DFT results

According to r²SCAN, monoclinic CdBr3 (cadmium bromide) in C2 (remark: doubtful: it relaxed to a cell whose proportions differ from the given one's by over 8%) has a computed minimum vertical band gap of 2.582 eV. According to HSE06, GeFBr in C2/m has a computed minimum vertical band gap of 3.729 eV. According to HSE06, rhombohedral Al5B2P2As5 in R3m (+2% biaxial strain in the (0001) plane) has a computed minimum vertical band gap of 1.009 eV. At the PBE0-1/3 level, rhombohedral CaSnC2O6 in R-3 shows a computed minimum vertical band gap of 6.282 eV and a median optical transition energy of 10.46 eV. At the PBEsol level, triclinic ordered Hf0.125Ti0.875O2 in P1 (+2% uniaxial strain along [001]) shows a computed minimum vertical band gap of 2.430 eV. According to r²SCANh, orthorhombic ordered Ga0.75Al0.25P0.25As0.75 in Pmm2 (-3% uniaxial strain along [100]) has a computed minimum vertical band gap of 1.820 eV. According to HSE06, Ba3ZrTi2O9 in Pmm2 has a computed minimum vertical band gap of 3.986 eV. According to PBEsol0, CdI2-type NiO2 has a computed minimum vertical band gap of 3.638 eV. At the r²SCAN level, monoclinic ordered YAgHf0.5Zr0.5S4 in C2/m shows a computed minimum vertical band gap of 0.962 eV. According to PBE0, orthorhombic Cd3BeS2Te2 in Pmm2 has a computed minimum vertical band gap of 2.252 eV. At the GW (G₀W₀@LDA) level, tetragonal LiSr2AgO4 (lithium strontium silver oxide) in P4/mmm shows a computed minimum vertical band gap of 2.478 eV. According to r²SCAN, monoclinic SrBiO3 (strontium bismuth oxide) in C2/m has a computed minimum vertical band gap of 1.310 eV. At the QSGW level, rhombohedral PbGe3Te4 in R3m (at 2 GPa) shows a computed minimum vertical band gap of 0.868 eV and a median optical transition energy of 2.262 eV. At the optB88-vdW level, orthorhombic MgGa2SnN4 (magnesium gallium tin nitride) in Pmm2 (on the lattice of MgSc2SnN4) (remark: doubtful: the gap is so narrow that the bands may be crossed or inverted) shows a computed minimum vertical band gap of 0.220 eV. According to evGW0@r²SCAN, rhombohedral CuInSi2O6 in R3 has a computed minimum vertical band gap of 2.736 eV. According to HSE06+D3, rhombohedral GeBiSe3 in R-3 (on the lattice of SiBiSe3) (remark: doubtful: two programs disagree under rev-vdW-DF2) has a computed minimum vertical band gap of 1.126 eV. According to evGW0@PBEsol, monoclinic AsS2 in C2/m (+1% uniaxial strain along [010]) has a computed minimum vertical band gap of 2.007 eV. At the HSE06 level, orthorhombic HfGeO4 in Cmmm (-1.2% biaxial strain in the (100) plane) shows a computed minimum vertical band gap of 3.474 eV, a median optical transition energy of 12.13 eV, a strain energy per atom of 5.735 meV/atom and a mean in-plane stress σ∥ (positive = tensile) of -7.002 GPa. As measured, WS2 (P63/mmc) has a smallest direct gap of 2.0 eV (300 K, A exciton transition energy, exciton binding not added). At the r²SCAN level, 2H-WS2 shows a computed minimum vertical band gap of 1.952 eV. At the rSCAN level, monoclinic YWN3 (yttrium tungsten nitride) in C2/c shows a computed minimum vertical band gap of 2.788 eV. In experiments on ScV0.5P0.5O4 (alloy, I41/amd) at ambient pressure, the band gap is 3.46 eV (295 K, diffuse reflectance). According to r²SCAN, Sc2VPO8 in I-4m2 (at 3 GPa) has a computed minimum vertical band gap of 3.199 eV. At the r²SCAN+D3(BJ)-ATM level, orthorhombic Ge2H6O2S in Cmcm shows a computed minimum vertical band gap of 3.527 eV. At the HSE06+D3 level, triclinic AgGaP2SeS5 in P1 shows a computed minimum vertical band gap of 2.383 eV. At the GW (G₀W₀@r²SCAN) level, Pb4CdS3Se2 in I4/mmm (-1.2% uniaxial strain along [001]) shows a computed minimum vertical band gap of 1.054 eV. According to OFR2, orthorhombic C2HCl5 in Pnma has a computed minimum vertical band gap of 4.797 eV. In experiments on unstrained PbTe (rocksalt, Fm-3m), the smallest direct gap is 0.32 eV (300 K, direct). At the HSE06 level, hexagonal PbTe (lead telluride) in P63/mmc (-1% uniaxial strain along [0001]) shows a computed minimum vertical band gap of 0.435 eV, a median optical transition energy of 2.983 eV, a strain energy per atom of 0.570 meV/atom and a uniaxial stress σ (positive in tension) of -0.510 GPa. According to WC, HgZn3S4 in R3m has a computed minimum vertical band gap of 0.747 eV. According to PBEsol+D3, rhombohedral ZnSiO3 in R32 (-1.5% biaxial strain in the (0001) plane) has a computed minimum vertical band gap of 3.740 eV. According to PBE0, Sr3HfTiO7 in I4mm has a computed minimum vertical band gap of 4.328 eV. At the r²SCAN level, orthorhombic Au2CdGeS4 in Pmn21 (-1.6% biaxial strain in the (100) plane) shows a computed minimum vertical band gap of 1.606 eV. According to PBEsol+D3(BJ), tetragonal Al5As4Bi in I-4 has a computed minimum vertical band gap of 1.433 eV. According to PBEsol, tetragonal SrCdF4 (strontium cadmium fluoride) in I41/a has a computed minimum vertical band gap of 4.286 eV.